First-principles data

1. ZrNbFe₂ (P4/mmm, tetragonal): PET-OMat-S (machine-learned potential) bulk modulus 161 GPa
2. ordered Sc₀.₂₅In₀.₅Al₀.₂₅N (R3m, rhombohedral): PET-MAD-S 1.6+D3(BJ) (machine-learned potential) bulk modulus 216 GPa
3. MgSO₄ (Pmn2₁, orthorhombic): GGA-PBEsol bulk modulus 78 GPa; vs lab value: MgSO4 (Cmcm): bulk modulus = 64.11 GPa (neutron powder diffraction to 6.4 GPa at room temperature)
4. LiIrIn₂ (Fm-3m, cubic): GGA-PBEsol bulk modulus 119 GPa
5. K2PbSnCl6 (R3): GGA-PBEsol bulk modulus 21 GPa
6. MgAu₅As (P4/mmm, tetragonal): GGA-PBEsol bulk modulus 122 GPa
7. La₂AgIn₃ (P3m1, trigonal): GGA-PBEsol bulk modulus 61 GPa
8. NiCu₂Al (F-43m, cubic): HSE bulk modulus 150 GPa
9. Ta3W2Mo (P2/m): GGA-PBEsol bulk modulus 255 GPa
10. Pd₅SnSe₂ (I4/mmm, tetragonal): rVV10 bulk modulus 60 GPa
11. Zr2Sn (Cmmm): GGA-PBEsol bulk modulus 111 GPa
12. YFe2Ga2C (P4/mmm): DFT-LDA bulk modulus 185 GPa
13. YSeF (P-6m2): PET-MAD-S 1.6 (machine-learned potential) bulk modulus 94 GPa
14. Rb₂TlI₃ (Immm, orthorhombic): DFT-LDA bulk modulus 17 GPa
15. InSbTe₄ (C2/m, monoclinic): GGA-PBEsol bulk modulus 54 GPa
16. Zn4SSe2Te (I-4): r²SCAN bulk modulus 63 GPa
17. KAgTe (P4/nmm, tetragonal): GGA-PBEsol bulk modulus 26 GPa
18. Sr₂AlAu (Amm2, orthorhombic): GGA-PBEsol bulk modulus 34 GPa
19. MgSnZn₂Te₄ (C2/m, monoclinic): GGA-PBEsol bulk modulus 56 GPa
20. Zr₂InB₂ (Cmmm, orthorhombic): PET-MAD-S 1.6 (machine-learned potential) (remark: doubtful: it relaxed to a cell whose proportions differ from the given one's by over 8%) bulk modulus 108 GPa
21. Co4Zn (I4/m): GGA-PBEsol bulk modulus 210 GPa
22. KScGeBr3Cl3 (P1): PET-MAD-S 1.6 (machine-learned potential) bulk modulus 15 GPa
23. YSnN2 (R-3m): GGA-PBEsol bulk modulus 139 GPa
24. ordered Sc₀.₅In₀.₂₅Ga₀.₂₅N (Cmmm, orthorhombic): GGA-PBEsol bulk modulus 196 GPa